In experiments on unstrained Au (Fm-3m), the density is 19.3 g/cm³ (pure). In experiments on unstrained Au (P63/mmc), a = 2.9, c = 4.88 Å (diffraction). PBE predicts that hcp Au ((11-20) plane strained biaxially by -0.5%) has a lattice parameter a of 2.918 angstrom, a cell length c of 4.849 angstrom, a density of 18.15 g/cc, a mean nearest-neighbor separation of 2.918 angstrom, a shortest Au–X distance (X in the first shell) of 2.918 angstrom and a d_max from Au to its first coordination shell of 2.957 angstrom.
LDA gives trigonal Ge2Al2S5 [P-3m1] a lowest q = 0 optical phonon frequency ν_opt (minus sign if imaginary) of -47.46 cm⁻¹.
rVV10 predicts that orthorhombic ordered Sn0.5Ge0.5S [Pmn21] has a heat of formation of -0.52 eV per atom.
TASK predicts that BeZnO2 [I-42d] has an electron effective mass of 0.40 m_e.
PBE gives tetragonal BaCo2SbBi [P4/nmm] a highest spin magnetic moment among all atomic sites of 0.980 μB.
LDA predicts that tetragonal ZnPb2S2Te [I4mm] (P = 1.5 GPa) has a volume of 26.2 Å^3/atom.
PBEsol predicts that orthorhombic Ba3B2As4 [P212121] ((010) plane strained biaxially by +2%) has a volume of 30.9 Å^3/atom.
PBE gives rhombohedral indium aluminum oxide (InAlO3) [R3c] ((0001) plane strained biaxially by +2.25%) a lowest q = 0 optical phonon frequency ν_opt (minus sign if imaginary) of 133.8 cm⁻¹.
As measured, unstrained HgTe (F-43m) has a volume of 33.70 Å³/atom (diffraction). PBE gives HgTe [P3221] (+1% biaxial strain in the (0001) plane) a volume of 34.6 Å^3/atom.
LAK gives M'-LuTaO4 [P2/c] an electron effective mass of 2.07 m_e.
PET-OMAD-S (machine-learned potential) gives monoclinic Ti3NbSi3Ge [Pm] (remark: without LO-TO splitting) a maximum zone-center phonon frequency (no LO-TO splitting) of 392 cm⁻¹.
PBE predicts that monoclinic hafnium titanium vanadium oxide (HfTi2VO8) [Cm] ((001) plane strained biaxially by +3%) has a highest spin magnetic moment among all atomic sites of 0.961 μB, an energy difference ΔE with respect to the unstrained lattice of 19.00 meV atom⁻¹ and an average in-plane stress (tensile positive) of 7.760 GPa.
PET-OMat-S (machine-learned potential) gives Fe3Al [Fm-3m] (on the lattice of Fe3Ga) (remark: without LO-TO splitting) a maximum zone-center phonon frequency (no LO-TO splitting) of 348 cm⁻¹.
r2SCAN gives a sheet of TiPO3 a magnetic moment of 0.20 μB per atom.
EAM (force field) gives trigonal intermetallic NiPd [P-3m1] a lowest q = 0 optical phonon frequency ν_opt (minus sign if imaginary) of 65.44 cm⁻¹.
r2SCAN gives Bi2RuVO6 [P4/mmm] (at 12 GPa) (remark: doubtful) a magnetic moment of 0.07 μB per atom.
When unstrained Co2Al5 (P63/mmc) is measured, the volume is 13.67 Å³/atom (diffraction). MEAM (force field) gives Co2Al5 [P63/mmc] (+2.4% biaxial strain in the (0001) plane) a volume of 14.5 Å^3/atom.
LDA gives trigonal ZrPCl [P3m1] an elastic stiffness constant C33 of 42.94 GPa, an elastic stiffness constant C44 of 10.50 GPa and a Hill-averaged Poisson ratio of 0.233.
SevenNet-0 (machine-learned potential) gives hexagonal ordered Ta0.5Nb0.5N [P-62m] a compression modulus of 327 GPa.
PET-OMat-S (machine-learned potential) gives orthorhombic indium aluminum nitride (In2AlN3) [Cmc21] ((100) plane strained biaxially by -2.4%) a volume of 13.6 Å^3/atom.
PBEsol predicts that tetragonal tungsten nitride (W4N3) [I4/mmm] has a volume of 10.9 Å^3/atom.
MACE-MPA-0 (machine-learned potential) gives tetragonal mercury tin sulfide (HgSnS2) [P4/mmm] a volume of 23.3 Å^3/atom.
PBEsol gives Pd4GeSi3 [P21/m] a density of 8.134 g/cc, a mean nearest-neighbor separation of 2.445 angstrom, a lattice parameter a of 8.307 angstrom, a lattice parameter b of 3.454 angstrom, a cell length c of 8.324 angstrom and a conventional unit-cell parameter β of 95.07 °.
MACE-MPA-0 (machine-learned potential) predicts that trigonal intermetallic Ru3Pt2 [P-3m1] (remark: without LO-TO splitting) has a maximum zone-center phonon frequency (no LO-TO splitting) of 212 cm⁻¹.